r2SCAN+D3(BJ) gives LiO₈ (Cm, monoclinic) (at 1.5 GPa) an average volume per atom of 9.7 Å³ per atom.

GFN1-xTB (tight binding) predicts that Ge₃Si₂ (R-3m, rhombohedral) has an average volume per atom of 23.4 Å³ per atom.

BEEF-vdW predicts that CsAuS₂ (P4/mbm, tetragonal) has an average volume per atom of 31.3 Å³ per atom.

DFT-PBEsol predicts that Zr₂NbC₂N (I4/mmm, tetragonal) has an average volume per atom of 11.9 Å³ per atom.

DFT (r2SCAN) predicts that LiAlI4 (I-4) has an average volume per atom of 41.1 Å³ per atom.

DFT-PBEsol predicts that infinite-layer CaCuO₂ (+1% biaxial strain in the (100) plane) has an average volume per atom of 11.7 Å³ per atom.

WC predicts that InAlSe₂ (C2/c, monoclinic) has an average volume per atom of 24.9 Å³ per atom.

DFT (r2SCAN) predicts that CuAg₃Ge₂Se₂Te₄ (P1, triclinic) has an average volume per atom of 28.2 Å³ per atom.

r2SCAN-L predicts that MoPtAl₂ (P4/mmm, tetragonal) (-1% biaxial strain in the (001) plane) has an average volume per atom of 14.7 Å³ per atom.

DFT (LDA) predicts that AgCu₄In (F-43m, cubic) has an average volume per atom of 13.4 Å³ per atom.

r2SCAN+rVV10 predicts that Sr₂STe (P4/mmm, tetragonal) has an average volume per atom of 32.6 Å³ per atom.

r2SCAN+SOC predicts that Ru₃PdAl₄ (Pmmm, orthorhombic) has an average volume per atom of 13.4 Å³ per atom.

DFT-PBEsol predicts that Ca₂Al₇GaO₁₄ (P1, triclinic) has an average volume per atom of 12.6 Å³ per atom.

hybrid DFT (HSE06) predicts that Cr₃WSb₈ (P422, tetragonal) (-2.4% biaxial strain in the (110) plane) has an average volume per atom of 21.2 Å³ per atom.

DFT-PBEsol gives Pd3RhCo6 (Amm2) an average volume per atom of 12.1 Å³ per atom.

HSE06+D3(BJ) gives Ti₂S₃Se (C2/m, monoclinic) an average volume per atom of 18.5 Å³ per atom.

PET-OMAD-S (machine-learned potential) gives SiC (Pnnm) (at 9 GPa) an average volume per atom of 10.3 Å³ per atom. When SiC (R3m) at ambient pressure is measured, the volume is 10.33 Å³/atom (diffraction).

hybrid DFT (HSE06) gives In₃YSb₂Te₆ (Cm, monoclinic) an average volume per atom of 34.3 Å³ per atom.

DFT (r2SCAN) predicts that In4Co4BiSb3 (P-43m) (+1% uniaxial strain along [110]) has an average volume per atom of 19.9 Å³ per atom.

PET-MAD-S 1.6 (machine-learned potential) gives BiO₂ (C2/c, monoclinic) (+2% uniaxial strain along [001]) an average volume per atom of 14.4 Å³ per atom. As measured, unstrained BiO2 (C2/c) has a volume of 13.98 Å³/atom (diffraction).

DFT-PBEsol predicts that CaSn₂S₃ (P-3m1, trigonal) has an average volume per atom of 23.7 Å³ per atom.

optB88-vdW predicts that MoSe₂ (P6₃mc, hexagonal) has an average volume per atom of 20.7 Å³ per atom.

PBEsol+D3(BJ)-ATM predicts that Hf3SnS8 (P2) has an average volume per atom of 21.0 Å³ per atom.

hybrid DFT (HSE06) gives InGa3As4 (Pmm2) an average volume per atom of 24.2 Å³ per atom.